sodium orthoplumbate (P-1, No. 2) by HSE06 -> calculated energy gap 2.82 eV
GaCd₂AgTe₄ (I-42m, No. 121) by HSE06 -> calculated energy gap 1.41 eV
rock-salt sodium chloride by GW (G0W0@r²SCAN) -> calculated energy gap 8.62 eV; vs observed: band gap 8.81 eV
CrTi2O5 (C2/c) by HSE06 -> calculated energy gap 1.57 eV
AlVO4-type AlPO4 (P-1) by r²SCAN -> calculated energy gap 6.53 eV; vs observed: AlPO4 (phase not stated): optical gap 8.1 eV
LuInO3 (P63cm) by r²SCANh -> calculated energy gap 3.16 eV
indium monosulfide (Pnnm, No. 58) by HSE06 -> calculated energy gap 2.20 eV; vs observed: band gap 1.9 eV (single crystal, 300 K, optical measurements)
CaRbI₃ (Pnma, No. 62) by HSE06 -> calculated energy gap 4.64 eV
Sn₅Rh₃Ba₂ (Ibam, No. 72) by r²SCAN -> calculated energy gap 0.00 eV
Li11Mn12(BO3)12 (P1) by r²SCAN+U -> calculated energy gap 0.89 eV
BaGa2Te4 (I422) by HSE06 -> calculated energy gap 1.13 eV
ZnMg₂S₃ (Cc, No. 9) by GW (G0W0@HSE06) -> calculated energy gap 5.10 eV
Li2SrSnSe4 (I-42m) by DD-RSH-CAM with spin-orbit coupling -> calculated energy gap 3.25 eV
Pd₃Pr₂P₄ (C222, No. 21) by r²SCAN (remark: 4f levels left out) -> calculated energy gap 0.00 eV
ZrSnO4 (P2/c) by HSE06 -> calculated energy gap 5.24 eV
TiLiO₂ (I4₁/amd, No. 141) by r²SCAN -> calculated energy gap 0.00 eV
Cs3Mg2Cl7 (I4/mmm) by HSE06 -> calculated energy gap 5.93 eV
Cs4V2O7 (C2/m) by r²SCAN+U -> calculated energy gap 3.98 eV
Sr2Mn2O5 (Pbam) by HSE06 -> calculated energy gap 3.14 eV
cubic perovskite cesium calcium hydride by r²SCANh -> calculated energy gap 4.31 eV
Mg₂BaSe₃ (Immm, No. 71) by r²SCAN+rVV10 -> calculated energy gap 1.97 eV
MnK₂S₂ (Ibam, No. 72) by HSE06 -> calculated energy gap 3.55 eV
Sb₃Te₂S (P-3m1, No. 164) by HSE06 -> calculated energy gap 0.00 eV
Sn₃Mg₄Rb (P4/mmm, No. 123) by r²SCAN -> calculated energy gap 0.00 eV